DFT results

CaPt<sub>4</sub>O<sub>8</sub> (space group R-3m, rhombohedral)
functional: DFT (r2SCAN)
atomic volume: 14.6 Å3/atom

Hf<sub>2</sub>VS<sub>2</sub>Se<sub>4</sub> (space group P-3m1, trigonal), -1.6% [0001] uniaxial strain
functional: PBEsol+DMFT
largest paramagnetic-state d-shell local moment at long times: 1.028 μB
maximum instantaneous local moment of a d shell: 2.005 μB
m*/m<sub>band</sub>: 1.960

MnTaMoIr (space group P-43m)
functional: DFT (r2SCAN)
remark: doubtful
orbital moment m<sub>orb</sub> of the most strongly magnetic element: 0.056 μB
energy difference ΔE with respect to the F-43m ordered configuration: 25.68 meV/atom
polycrystalline Poisson's ratio ν (Hill average): 0.311
isotropic aggregate V<sub>P</sub>: 4.883 km/s
S-wave velocity of the polycrystalline material: 2.556 km/s
Θ<sub>D</sub> (elastic): 342.8 K

Cr<sub>2</sub>Ga<sub>2</sub>Se<sub>5</sub> (space group P-3m1, trigonal)
functional: hybrid DFT (HSE06)
magnetic moment per atom: 0.88 μB per atom

Co<sub>5</sub>Al (space group Amm2, orthorhombic), NM calculation
functional: DFT (r2SCAN)
calculated electronic band gap: 0.00 eV

ordered Co<sub>2</sub>Si<sub>0.5</sub>Ge<sub>0.5</sub> (space group Pmc2<sub>1</sub>, orthorhombic)
functional: DFT (r2SCAN)
magnetic moment per atom: 0.53 μB per atom

ordered In<sub>0.5</sub>Al<sub>1.5</sub>S<sub>0.5</sub>Te<sub>2.5</sub> (space group Cm, monoclinic), at 3 GPa
functional: hybrid DFT (HSE06)
remark: doubtful
directionally averaged hole effective mass (harmonic mean): 0.452 m_0

NpRh2Ge2 (space group I4/mmm), +4.5% uniaxial strain along [001]
functional: DFT-PBEsol
atomic volume: 17.4 Å3/atom

Au<sub>2</sub>RuBr<sub>6</sub> (space group R-3, rhombohedral)
functional: hybrid DFT (HSE06)
calculated electronic band gap: 0.00 eV

CaFePtSi<sub>2</sub> (space group I-4m2, tetragonal)
functional: SevenNet-l3i5 (machine-learned potential)
remark: without LO-TO splitting
highest phonon wavenumber at q = 0 (without LO–TO splitting): 364 cm^-1

Sc<sub>2</sub>CI<sub>2</sub> (space group P-3m1, trigonal)
functional: rev-vdW-DF2
enthalpy of formation: -1.17 eV atom⁻¹

Sc2NiB4 (space group Ibam), on the lattice of Sc2NiC4
functional: DFT (r2SCAN)
DOS near E<sub>F</sub> (about ±0.4 eV): 0.423 states/eV per atom

Al<sub>5</sub>MoRh<sub>4</sub> (space group P4/mmm, tetragonal)
functional: SCAN
calculated electronic band gap: 0.00 eV

NbVBr<sub>6</sub> (space group P-31m, trigonal), with the lattice vectors of NbVI<sub>6</sub>
functional: LAK
magnetic moment per atom: 0.25 μB per atom

Mg2HgZnS4 (space group I-42m), +2.25% shear strain between [100] and [001]
functional: WC
calculated electronic band gap: 1.63 eV

Ba<sub>3</sub>Ti<sub>2</sub>O<sub>7</sub> (space group Imm2, orthorhombic), -3% isotropic strain within the (010) plane
functional: DFT-PBEsol
strain energy per atom: 22.14 meV/atom
⟨σ<sub>∥</sub>⟩ (tension positive): -9.193 GPa

Si2CN4 (space group Aea2)
functional: DFT-PBEsol
electron effective mass m*: 1.01 m_0

Ca<sub>2</sub>Pd<sub>3</sub>AgGa<sub>4</sub> (space group P-4m2, tetragonal), -1% isotropic strain within the (001) plane
functional: DFT (r2SCAN)
calculated electronic band gap: 0.00 eV

WRu<sub>2</sub>Zn (space group P4/mmm, tetragonal)
functional: HSE12
incompressibility: 247 GPa

Ti3Rh2Cu2Al (space group Pmm2)
functional: MS-B86bl
DOS near E<sub>F</sub> (about ±0.2 eV): 0.866 states/eV per atom

C<sub>18</sub>H<sub>18</sub>Cl<sub>2</sub>N<sub>2</sub>O<sub>2</sub> (space group P-1, triclinic), -2% isotropic strain within the (010) plane
functional: HSE06+D3(BJ)
calculated minimum direct energy gap: 3.872 eV
directionally averaged hole effective mass (harmonic mean): 2.851 m_0

Sc<sub>2</sub>SnTe (space group I-42d, tetragonal)
functional: DFT (r2SCAN)
D<sub>calc</sub>: 3.894 g/cc
mean nearest-neighbor separation: 2.832 Å
unit cell dimension a: 6.507 Å
cell length c: 13.54 Å
average of the 4 shortest interatomic distances from the Sc site: 2.857 Å

Cd<sub>4</sub>Hg<sub>2</sub>S<sub>5</sub>Se (space group P3m1, trigonal)
functional: PET-OMat-S (machine-learned potential)
arithmetic mean of the Voigt and Reuss shear moduli: 16.56 GPa
Hill-averaged Young's modulus: 44.78 GPa
elastic modulus C<sub>11</sub>: 73.34 GPa
elastic modulus C<sub>12</sub>: 41.60 GPa
elastic modulus C<sub>13</sub>: 35.57 GPa
elastic modulus C<sub>33</sub>: 81.89 GPa

low-temperature orthorhombic La<sub>2</sub>NiO<sub>4</sub>, at 5 GPa
functional: DFT-PBEsol
calculated electronic band gap: 0.00 eV
measured: La2NiO4 (Cmce) at ambient pressure: optical gap = 4.0 eV (for charge-transfer excitations, at an unstated temperature)

PtRh<sub>3</sub>Al<sub>4</sub> (space group Im-3m, cubic)
functional: hybrid DFT (HSE06)
remark: doubtful: the cell is unstable against strain in DFT
elastic modulus C<sub>11</sub>: 152.5 GPa
elastic modulus C<sub>12</sub>: 244.2 GPa
elastic modulus C<sub>44</sub>: 112.5 GPa

Mg<sub>3</sub>RuPd<sub>2</sub>InPb<sub>2</sub> (space group Amm2, orthorhombic), with the lattice vectors of Mg<sub>3</sub>RuPd<sub>2</sub>InGe<sub>2</sub>
functional: hybrid DFT (HSE06)
calculated electronic band gap: 0.00 eV

Mo2Co (space group I4/mcm), -2.25% uniaxial strain along [110]
functional: DFT-PBEsol
atomic volume: 13.5 Å3/atom

La<sub>2</sub>Zr<sub>2</sub>O<sub>7</sub> (lanthanum zirconium oxide) (space group C2/m, monoclinic)
functional: HSE06+BSE
n<sub>BSE</sub>(589 nm): 1.988

Y<sub>5</sub>ScPt<sub>3</sub>Pd<sub>3</sub> (space group Imm2, orthorhombic)
functional: r2SCAN+SOC
DOS near E<sub>F</sub> (about ±0.4 eV): 0.561 states/eV per atom

C<sub>6</sub>H<sub>14</sub>S<sub>5</sub> (space group C2, monoclinic), at 3 GPa
functional: PET-OMat-S+D3(BJ) (machine-learned potential)
atomic volume: 9.6 Å3/atom

Ca<sub>4</sub>N<sub>2</sub>HBr (space group R-3m, rhombohedral)
functional: DFT-PBEsol
arithmetic mean of the Voigt and Reuss shear moduli: 39.87 GPa
Hill-averaged Young's modulus: 97.24 GPa
elastic modulus C<sub>11</sub>: 134.1 GPa
elastic modulus C<sub>12</sub>: 36.93 GPa
elastic modulus C<sub>13</sub>: 25.53 GPa

IrRhZnAl (space group P-43m, cubic)
functional: PET-OMAD-S (machine-learned potential)
incompressibility: 208 GPa